Compound	Symmetry	Case	Functional	Result	measured
WReS2Te2	Cm	at 4 GPa	BEEF-vdW	density of states within about 0.4 eV of the Fermi level 0.225 states/eV per atom	-
NiLaAs2	No. 129	-1% (001) biaxial strain	HISS+SOC	theoretical band gap 0.00 eV	-
RuMoTa4C2N4	No. 8	+1.5% (001) biaxial strain	AM05	volume 11.4 Å³/atom	-
La5Cd2Sn	I4/mcm	-1.2% biaxial strain in the (001) plane	HSE06	density of states within about 0.4 eV of the Fermi level 0.989 states/eV per atom; energy relative to the unstrained cell 1.904 meV/atom; mean in-plane stress, positive in tension -0.730 GPa	-
C14H24Si2	No. 12	-	HISS	theoretical band gap 6.09 eV	-
AgBaPO4	No. 82	-	HSE06	volume 19.1 Å³/atom	-
rhombohedral S	No. 148	-	r2SCAN+D3(BJ)	volume 23.1 Å³/atom	volume 24.10 Å³/atom (diffraction)
BTe	P-3m1	on the lattice of BSe	HSE06+D3(BJ)	theoretical band gap 0.31 eV	-
Mg2CdZnTe4	Cm	-1.5% uniaxial strain along [001]	GLLB-SC	hole mass (harmonic mean over directions) 0.412 m_e	-
PbCoZrLi	No. 93	-	PBEsol+DMFT	theoretical band gap 0.00 eV	-
V3NiS6	R-3	-	PBEsol	net moment 0.10 μB/atom	-
GdSH	No. 129	at 2 GPa	WC	net moment 2.33 μB/atom	-